compound, symmetry, system, functional, remark, result, lab value
Ba2Au3Si, Pmm2, -, DFT-PBEsol, -, density of states within about 0.4 eV of the Fermi level 0.558 states/eV per atom, -
Y6MnSn2, -, "thin film exposing the (10-10) face, about 14 Å thick (on the ordered crystal's own axes)", DFT-PBEsol, -, magnetic moment 0.00 μB per atom, -
Ba2MgSbO6, Fm-3m, "phosphorus substituting for antimony (PSb), 1 in 4", vdW-DF-cx, "doubtful: the average over energy may be far from the value at the Fermi level itself, and can even change the other way", density of states within about 0.4 eV of the Fermi level 0.551 states/eV per atom, -
ZnGa2SnN4, I-4, "neutral Zn-on-Sn antisite, 40-atom cell, from the pure elements", DFT-r2SCAN, -, formation energy 2.78 eV, -
K2PdTe2, Immm, "(100) facet, 10.0 Å film", HISS, -, work function 3.51 eV, -
Hf4AlP, I422, -, WC, -, density of states within about 0.4 eV of the Fermi level 0.502 states/eV per atom, -
wurtzite-derived Zn2PN3, -, "tin substituting for zinc (SnZn), 1 in 12", DFT-r2SCAN, -, substitution energy 3.99 eV, -
LaYO4, Cm, "(010) surface, 7.9 Å film", EV93, -, electron affinity 1.35 eV, -
Ni6In2BiSb, P-6m2, "neutral interstitial carbon (C_i), 30-atom cell, from the pure elements", DFT-HSE06, doubtful: it includes the strain energy of another functional's geometry, formation energy 0.91 eV, -
YScTaNbO8, P2, -, MACE-MPA-0 (machine-learned potential), -, bulk modulus 137 GPa, -
BaLa2ZnO5, I4/mcm, "cadmium substituting for zinc (CdZn), 1 in 4", MVS, -, computed widest gap near the Fermi level 3.621 eV; computed gap between filled and empty levels 3.621 eV, "BaLa2ZnO5 (I4/mcm): optical gap 4.7 eV (roughly, from a Tauc plot for an indirect gap, at an unstated temperature, by diffuse reflectance, on a powder)"
Rh2PtAl, I-4m2, "indium substituting for aluminum (InAl), 1 in 8", DFT-r2SCAN, -, substitution energy 1.22 eV, -
Na2ZnSnTe4, I-4, "cadmium substituting for zinc (CdZn), 1 in 4", DFT-HSE06, -, computed widest gap near the Fermi level 2.009 eV; computed gap between filled and empty levels 2.009 eV, -
Ti2VSi2Ge, Cmmm, "(010) facet, 12.8 Å film", DFT (LDA), doubtful: it includes the strain energy of another functional's geometry, surface energy 1.40 J/m², -
Y3SeS2, P-3m1, "La substituting for Y (next to 6 S), 1 in 12", DFT-r2SCAN, -, lattice constant a 3.985 Å; lattice constant c 9.774 Å; mean distance from the doped site to its 6 nearest neighbours 2.885 Å; change in volume per atom 1.754 %, -
Ca2Cu7Al3, P2/m, -, DFT-HSE06, -, density of states within about 0.4 eV of the Fermi level 0.353 states/eV per atom, -
BaLaNO, Pmc21, "neutral vacant lanthanum site (VLa), 32-atom cell", vdW-DF-C09, -, net spin moment of the cell 3 μB; largest spin moment on one atom 0.546 μB, -
mercury monoxide, P3221, "iridium substituting for mercury (IrHg), 1 in 12", DFT (LDA), doubtful: it includes the strain energy of another functional's geometry, substitution energy 1.91 eV, -
Zr2Ru12Si7, P-6, -, SOGGA, -, density of states within about 0.4 eV of the Fermi level 0.810 states/eV per atom, -
CdPbAsSb, I212121, -, DFT-HSE06, -, computed band gap 0.00 eV, -
diantimony triselenide, P21/m, "(010) facet, 4.0 Å film", DFT-PBEsol, -, ionization energy 5.27 eV, "Sb2Se3 (orthorhombic, Pbnm setting, Pnma): ionisation energy 5.13 eV ((100) face, XPS valence band edge and secondary electron cut-off)"
ordered Ta0.25Nb0.75S2, R-3m, -, mBEEF, -, computed band gap 0.00 eV, -
TiCo, Pnma, -, optB88-vdW, doubtful: it includes the strain energy of another functional's geometry, formation energy -0.42 eV per atom, "TiCo (Pm-3m): formation enthalpy -82.6 kJ/mol (298 K, direct synthesis calorimetry)"
Ti3Al7, C2/m, "(110) facet, 7.5 Å film", r2SCAN+rVV10, -, work function 4.14 eV, -
VPd2Cu, P4/mmm, "(110) facet, 7.7 Å film", DFT-HSE06, -, work function 4.50 eV, -
ZrTa2WC4, R3m, "(11-20) surface, 7.9 Å film", r2SCAN+D3(BJ)-ATM, -, surface energy 3.45 J/m², -
SrMg11Pt, P-1, -, DFT-r2SCAN, -, density of states within about 0.4 eV of the Fermi level 0.465 states/eV per atom, -
CuCd2GaS4, Cm, "(010) facet, 5.8 Å film", DFT (LDA), -, computed smallest direct gap 0.927 eV, -
CsFeMo2O8, P-3, "neutral iron-on-molybdenum antisite defect (FeMo), 36-atom cell", DFT-HSE06, not the ground state, computed widest gap near the Fermi level 3.011 eV; computed gap between filled and empty levels 3.011 eV; net spin moment of the cell 17 μB; largest spin moment on one atom 4.180 μB, -
dinickel silicide, Fm-3m, "(111) facet, 9.1 Å film", DFT-r2SCAN, -, mean distance to the nearest neighbour 2.250 Å; distance between the film's outermost nuclei 7.172 Å; shortest distance between two atoms 2.210 Å, -
AgIn5, P4/mmm, "(110) facet, 4.6 Å film", DFT-HSE06, -, work function 4.02 eV, -
Rh6PtGa, C2/m, -, DFT-r2SCAN, -, lattice constant a 8.516 Å; lattice constant b 3.836 Å; lattice constant c 7.652 Å, -